DFT (PBEsol) predicts that Al3 C1 W8 (space group #89) (remark: without LO-TO splitting) has a highest-frequency Γ mode without LO–TO splitting of 577 1/cm.

DFT (PBEsol) predicts that Cu2ZnSiS4 (space group Pc) (+1.5% biaxial strain in the (001) plane) (remark: without LO-TO splitting) has a highest-frequency Γ mode without LO–TO splitting of 490 1/cm.

r2SCAN meta-GGA gives Cu1 Mg5 Y1 (space group #123) (remark: without LO-TO splitting) a highest-frequency Γ mode without LO–TO splitting of 262 1/cm.

r2SCAN meta-GGA gives Ag1 Na1 Rb2 Te4 Ti1 (space group #21) (remark: without LO-TO splitting) a highest-frequency Γ mode without LO–TO splitting of 281 1/cm.

PET-OMAD-S (machine-learned potential) gives ordered In0.75Al0.25Sb (space group #121) (remark: without LO-TO splitting) a highest-frequency Γ mode without LO–TO splitting of 294 1/cm.

DFT (PBEsol) predicts that LiO (space group P-6m2) (at 12 GPa) (remark: without LO-TO splitting) has a highest-frequency Γ mode without LO–TO splitting of 867 1/cm. Experimentally, LiO (P63/mmc) at ambient pressure has a highest zone-centre phonon of 788 cm⁻¹ (powder, Raman).

SevenNet-0 (machine-learned potential) gives Cs1 F6 Rb2 Sb1 (space group #146) (remark: without LO-TO splitting) a highest-frequency Γ mode without LO–TO splitting of 421 1/cm.

SevenNet-0 (machine-learned potential) gives Al1 Fe1 Mn1 W1 (space group #216) (+2% biaxial strain in the (001) plane, other dimensions held) (remark: without LO-TO splitting) a highest-frequency Γ mode without LO–TO splitting of 332 1/cm.

HISS gives Au1 Rh1 (space group #187) (remark: without LO-TO splitting) a highest-frequency Γ mode without LO–TO splitting of 174 1/cm.

r2SCAN meta-GGA gives Ga1 O4 V1 (space group #13) (on the lattice of InVO4) (remark: without LO-TO splitting) a highest-frequency Γ mode without LO–TO splitting of 748 1/cm.

HSEsol gives Ir1 Zn3 (space group #139) (remark: without LO-TO splitting) a highest-frequency Γ mode without LO–TO splitting of 211 1/cm.

DFT (PBEsol) gives Cd1 O1 (space group #160) (-2% uniaxial strain along [0001]) (remark: without LO-TO splitting) a highest-frequency Γ mode without LO–TO splitting of 440 1/cm. Measurements on unstrained Cd1 O1 (rocksalt, Fm-3m) find a highest zone-centre phonon of 262 cm⁻¹ (infrared measurements).